Calculated properties

BaCo2P2 in I4/mmm was studied in PET-OMat-S (machine-learned potential), where its ΔEf equals -0.8 eV atom⁻¹. AlPO4 (aluminium orthophosphate) in I-4 was studied in r²SCAN, where its ΔEf equals -2.9 eV atom⁻¹. In the lab, AlPO4 (hexagonal, P3121) shows a formation enthalpy of -1734 kJ/mol, or -2.995 eV/atom (298.15 K). HfPtSe4 in P2_1/m was studied in r²SCAN (remark: doubtful: it includes the strain energy of another functional's geometry), where its ΔEf equals -1.0 eV atom⁻¹. cubic strontium hafnium oxide was studied in PBEsol, where its ΔEf equals -3.4 eV atom⁻¹. As measured, SrHfO3 (Pnma) has a formation enthalpy of -426.26 kcal/mol, or -3.6969 eV/atom (298 K). Within rVV10, BiSbS3 in C2/m (remark: doubtful: it includes the strain energy of another functional's geometry) is found to have a ΔEf of -0.4 eV atom⁻¹. MnS2 in Fd-3m was studied in PBEsol, where its ΔEf equals -0.6 eV atom⁻¹. As measured, MnS2 (Pa-3) has a formation enthalpy of -225.71 kJ/mol, or -0.77978 eV/atom (298 K). Within PBEsol, ordered Hf0.75Zr0.25O2 in C2/c is found to have a ΔEf of -3.6 eV atom⁻¹. Within MACE-MPA-0 (machine-learned potential), AuCrTe2 in P-3m1 (remark: not the ground state) is found to have a ΔEf of 0.0 eV atom⁻¹. HfMoCAs in P3m1 was studied in LDA, where its ΔEf equals -0.4 eV atom⁻¹. VNi4ZnO8 in F-43m was studied in PBE+U, where its ΔEf equals -1.5 eV atom⁻¹. PtSi in P213 was studied in rSCAN (remark: doubtful: it includes the strain energy of another functional's geometry), where its ΔEf equals -0.4 eV atom⁻¹. In the lab, PtSi (Pnma) shows a formation enthalpy of -120 kJ/mol (298.15 K). Cu6InAuS4 in R-3 was studied in PBE (remark: doubtful: it includes the strain energy of another functional's geometry), where its ΔEf equals 0.1 eV atom⁻¹. LaPb2TaO6 in R3 was studied in MS2 (remark: doubtful: it includes the strain energy of another functional's geometry), where its ΔEf equals -2.4 eV atom⁻¹. Within PBEsol, WRuGeSi3 in P4mm is found to have a ΔEf of -0.3 eV atom⁻¹. Within MACE-MPA-0 (machine-learned potential), La3LuO4Cl4 in I4mm is found to have a ΔEf of -3.3 eV atom⁻¹. Ga2NP in P3m1 was studied in PBEsol, where its ΔEf equals -0.3 eV atom⁻¹.